DFT results

Q: What does HSE06 give for KLaSiSe4 in P21?
A: The calculated E_g (direct) is 3.13 eV and the calculated energy gap including spin-orbit interaction is 2.93 eV.

Task: estimate the HSE06 result for ScTaO₄ in No. 14.
Answer: calculated E_g (direct) 5.46 eV, calculated energy gap including spin-orbit interaction 5.44 eV, calculated density 6.88 g/cc and E_hull (compound itself excluded from the hull) 16 meV/atom

Q: What does HSE06 give for moganite (SiO2) in C2/c?
A: The calculated E_g (direct) is 7.96 eV.
Experimentally, SiO2 (P42/mnm) has an optical gap of 8.75 eV (single crystal, 290 K, optical absorption threshold).

Q: What does HSE06 give for SrNH in Pnma?
A: The calculated E_g (direct) is 3.10 eV.

Q: What does r²SCAN give for monoclinic BiSbO4 in C2/c?
A: The calculated E_g (direct) is 0.97 eV.

Q: What does HSE06 give for ordered Sb₂Se₂.₂₅S₀.₇₅ in No. 2?
A: The calculated E_g (direct) is 1.57 eV and the calculated energy gap including spin-orbit interaction is 1.42 eV.

Q: What does HSE06 give for HfZrO4 in P21?
A: The calculated E_g (direct) is 5.85 eV.

Q: What does HSE06 give for B1 BaS?
A: The calculated E_g (direct) is 3.25 eV.
As measured, BaS (Fm-3m) has a smallest direct gap of 3.94 eV (NaCl structure, 2 K, at X).